Simulation summary

## Ag3PS3 (space group R3c)
r2SCAN results
electron band mass: 0.47 mₑ

## nickelous oxide (space group R-3m)
MACE-MPA-0 (machine-learned potential) results
mean atomic volume: 9.6 Å³ per atom
expt.: NiO (Fm-3m): volume = 9.08 Å³/atom (diffraction)

## wurtzite aluminium antimonide
PBE+D3(BJ) results
mean atomic volume: 29.0 Å³ per atom
expt.: AlSb (F-43m): volume = 28.86 Å³/atom (diffraction)

## ThCo2Ge2 (space group P4/nmm), AFM, alternating (110) planes
PBEsol results
mean atomic volume: 16.0 Å³ per atom

## Ag3Cu2In (space group P-6m2), -1.5% biaxial strain in the (0001) plane
PW91 results
remark: doubtful
N(E) within ~0.2 eV of EF: 0.241 states/eV per atom
strain energy per atom: 5.091 meV atom⁻¹

## cubic barium difluoride (space group Fm-3m)
PBE+D3 results
lowest Γ-point phonon frequency excluding acoustic modes (imaginary reported as negative): 176.4 cm-1
average high-frequency dielectric constant: 2.331
directionally averaged long-wavelength refractive index: 1.527
signed birefringence (nε − nω): 0.000
expt.: electronic permittivity = 2.15 (fluorite, 298 K), refractive index = 1.458 (at 4000 nm)

## ordered Sn0.5Ge0.5Se (space group R-3m), [1-100] axis strained uniaxially by +1.5%
PBE results
cell length c: 20.26 angstrom
volumetric mass density: 5.715 g/cm³
average nearest-neighbor distance ⟨dNN⟩: 2.902 angstrom
min. Sn–1NN distance: 3.005 angstrom
distance from Sn to its farthest first-shell neighbor: 3.015 angstrom
mean transverse normal strain: -0.405 %

## MoFe2Al (space group I4/mmm), -1.5% (001) biaxial strain
PBE results
theoretical band gap Eg: 0.00 eV